{"compound": "AgIn", "space_group": "P3m1", "method": "PET-OMAD-S (machine-learned potential)", "volume per atom [Å3/atom]": 20.4}
{"compound": "ordered Mg0.5Zn0.5O", "space_group": "R3m", "method": "r2SCAN+D3(BJ)-ATM", "volume per atom [Å3/atom]": 11.7}
{"compound": "Sb2Se3", "space_group": "Pnma", "method": "PET-OMat-S+D3(BJ) (machine-learned potential)", "volume per atom [Å3/atom]": 26.4, "lab value": "volume = 26.92 Å³/atom (diffraction)"}
{"compound": "C2TaV", "space_group": "P4/mmm", "method": "PET-OMAD-S (machine-learned potential)", "volume per atom [Å3/atom]": 10.0}
{"compound": "ZrMo2O8", "space_group": "P-3m1", "method": "SevenNet-0+D3(BJ) (machine-learned potential)", "volume per atom [Å3/atom]": 16.1, "lab value": "ZrMo2O8 (C2/c): volume = 13.00 Å³/atom (diffraction)"}
{"compound": "eta-AuSn4", "space_group": "Ccce", "method": "DFT-PBE", "volume per atom [Å3/atom]": 26.1, "lab value": "AuSn4 (Aea2): volume = 24.84 Å³/atom (diffraction)"}
{"compound": "Ga3AsSb2", "space_group": "Cmc21", "method": "MACE-MPA-0+D3(BJ) (machine-learned potential)", "volume per atom [Å3/atom]": 26.7}
{"compound": "Cd2MgTe4Zn", "space_group": "P-42m", "method": "PET-OMAD-S+D3(BJ) (machine-learned potential)", "volume per atom [Å3/atom]": 31.2}
{"compound": "CsO", "space_group": "Immm", "method": "DFT-PBEsol", "volume per atom [Å3/atom]": 25.4, "lab value": "volume = 26.11 Å³/atom (diffraction)"}
{"compound": "InGaS2", "space_group": "R3m", "method": "PET-OMat-S+D3(BJ) (machine-learned potential)", "volume per atom [Å3/atom]": 23.8}
{"compound": "In2Al2Se3S3", "space_group": "C2", "method": "PET-MAD-S 1.6 (machine-learned potential)", "volume per atom [Å3/atom]": 21.4}
{"compound": "B1 LuSe", "method": "DFT-r2SCAN", "volume per atom [Å3/atom]": 22.0, "lab value": "volume = 21.67 Å³/atom (diffraction)"}
{"compound": "ordered Sn0.5Ge0.5", "space_group": "P21/m", "method": "DFT-PBE", "volume per atom [Å3/atom]": 30.0}
{"compound": "hcp Ag", "space_group": "P63/mmc", "method": "EAM (force field)", "volume per atom [Å3/atom]": 17.1, "lab value": "volume = 17.81 Å³/atom (diffraction)"}
{"compound": "GeHf2O8Si", "space_group": "I-4", "method": "SevenNet-l3i5 (machine-learned potential)", "volume per atom [Å3/atom]": 10.2}
{"compound": "HT-CoLiO2", "method": "PBE+U", "volume per atom [Å3/atom]": 8.3, "lab value": "volume = 8.04 Å³/atom (298 K, diffraction)"}